Simulation summary

When neutral antisite As on the Sc sublattice (next to 3 As and 3 S) in Sc6SbAs3S2 in P-1 (36 atoms/cell) is calculated with rev-vdW-DF2, the density of states within about 0.4 eV of the Fermi level is 0.349 states/eV per atom.
We ran HSE06+D3 on an isolated sheet of AlB3N2P2 in Cm (2-layer stack) and found that its computed smallest direct gap is 3.107 eV.
We ran HSE06 on a neutral V vacancy in VMnGa in I4mm (27-atom cell, from the pure elements) (remark: doubtful: it includes the strain energy of another functional's geometry) and found that its formation energy is 1.76 eV.
We ran PBEsol on V3PdCu in I4mm (remark: without LO-TO splitting) and found that its highest zone-center phonon frequency is 316 cm-1.
When the (110) surface plane of BeGeN2 in I-42d (thickness t = 4.4 Å) is calculated with HSE06, the electron affinity is 4.10 eV.
When PbHf2ZrO7 in P2_1/m is calculated with PBEsol, the formation energy is -3.14 eV/atom.
When Ge2Sb2Se5 in Cm is calculated with r²SCAN, the density is 5.420 g/cm³, the mean distance to the nearest neighbour is 2.621 Å, the lattice constant a is 12.74 Å, the lattice constant b is 5.706 Å, the lattice constant c is 8.974 Å and the β of the conventional cell is 132.6 °.
We ran HSE12 on the (010) surface plane of Sc3NO3 in P2_1/m (thickness t = 6.3 Å) and found that its computed smallest direct gap is 4.363 eV.
When neutral antisite Y on the Co sublattice in Y3Fe2Co6Ni in C2/m (36 atoms/cell) is calculated with r²SCAN, the mean outward shift of the defect site's first shell of neighbours is 0.148 Å and the largest shift of a host atom is 0.260 Å.
When the (100) surface plane of IrRhCo2 in I-4m2 (thickness t = 3.6 Å) is calculated with r²SCAN, the mean distance to the nearest neighbour is 2.472 Å, the distance between the film's outermost nuclei is 1.961 Å and the shortest distance between two atoms is 2.445 Å.
We ran MS1 on Sc2BiO2 in I4/mmm and found that its density of states within about 0.4 eV of the Fermi level is 0.116 states/eV per atom.
When the (010) surface plane of iron(II) pyrophosphate (Fe2P2O7) in C2/m (thickness t = 4.0 Å) is calculated with r²SCAN, the mean distance to the nearest neighbour is 1.609 Å, the distance between the film's outermost nuclei is 2.524 Å and the shortest distance between two atoms is 1.520 Å.
We ran HSE06 on a Co substitutional on Cd in chalcopyrite cadmium tin phosphide (on 1 of 8 sublattice sites) and found that its computed widest gap near the Fermi level is 1.211 eV, its computed gap between filled and empty levels is 1.211 eV, its net spin moment of the cell is 3 μB and its largest spin moment on one atom is 2.527 μB. In experiments on undoped CdSnP2 (I-42d), the band gap is 1.17 eV.
We ran PBEsol on a Ta substitutional on La in LaAu5 in P6/mmm (on 1 of 6 sublattice sites) and found that its density of states within about 0.4 eV of the Fermi level is 0.515 states/eV per atom.
When a neutral vacant W site (site 6 of 6) in ZrTaW14 in Cmmm (pure-element reservoirs, 32-atom supercell) is calculated with WC (remark: doubtful: it includes the strain energy of another functional's geometry), the formation energy is 3.81 eV.
We ran HSE06+D3(BJ) on Hf3TaS2Te5Se in Pm and found that its density of states within about 0.4 eV of the Fermi level is 0.289 states/eV per atom.
We ran PBEsol on Au substituting for Si in Co2Si in Pnma (1 in 8) and found that its density of states within about 0.4 eV of the Fermi level is 1.099 states/eV per atom, its spin polarisation near the Fermi level is -19.67 %, its net spin moment of the cell is 7.85 μB and its largest spin moment on one atom is 0.932 μB.
We ran r²SCAN on Co2Ni8Zn in C2/m and found that its volume is 10.7 Å³/atom.
We ran rVV10 on Hf2Zr2Zn2In5 in Pm and found that its computed band gap is 0.00 eV.
We ran HSE06 on the (110) surface plane of Hf5Te4 in I4/m (thickness t = 15.0 Å) (remark: doubtful: it includes the strain energy of another functional's geometry) and found that its surface energy is 0.55 J/m2.
We ran PBEsol on a Pt substitutional on Ni in HfNi2Si2 in I4/mmm (on 1 of 10 sublattice sites) and found that its substitution energy is 0.03 eV.
When the (010) surface plane of ordered Zr0.5Ti0.5Si2 in P-1 (thickness t = 10.0 Å) is calculated with PBEsol, the surface energy is 1.87 J/m2.
We ran r²SCAN on LiGaSi2O6 in C2/c and found that its volume is 10.2 Å³/atom. In the lab, it shows a volume of 10.13 Å³/atom (diffraction).
When a Ta substitutional on Ca in Sr2CaAu2 in P4/mbm (on 1 of 6 sublattice sites) is calculated with LDA (remark: doubtful: it includes the strain energy of another functional's geometry), the substitution energy is 3.59 eV.
When the (100) surface plane of ordered HgSe0.5Te0.5 in P-4m2 (thickness t = 11.2 Å) is calculated with r²SCAN, the mean distance to the nearest neighbour is 2.694 Å, the distance between the film's outermost nuclei is 9.587 Å and the shortest distance between two atoms is 2.599 Å.
We ran PBEsol on IrCoGa2 in P4/mmm and found that its density of states within about 0.4 eV of the Fermi level is 0.431 states/eV per atom, its spin polarisation near the Fermi level is 4.93 % and its largest spin moment on one atom is 0.284 μB.
When Ni2Pd3AuZn6 in I4mm is calculated with LDA (remark: doubtful: it includes the strain energy of another functional's geometry), the formation energy is -0.40 eV/atom.
We ran HSE06 on the (100) surface plane of Ti5Au2Al in I4/mmm (thickness t = 10.0 Å) and found that its computed band gap is 0.00 eV.
We ran HSE06 on the (110) surface plane of MnRuNiGa in F-43m (thickness t = 6.2 Å) and found that its density of states within about 0.2 eV of the Fermi level is 0.329 states/eV per atom, its spin polarisation near the Fermi level is 9.50 % and its largest spin moment on one atom is 4.268 μB.
When a (100) film of Pt2Pd2Sn (about 9 Å thick ({100} on the underlying tetragonal axes)) is calculated with PBEsol, the work function is 4.90 eV.
When a Sb substitutional on Si in ilmenite-type zinc metasilicate in R-3 (on 1 of 8 sublattice sites) is calculated with r²SCAN+rVV10, the substitution energy is 6.80 eV.
We ran r²SCAN on MnFe7B8 in Cm (remark: doubtful: it includes the strain energy of another functional's geometry) and found that its formation energy is -0.25 eV/atom.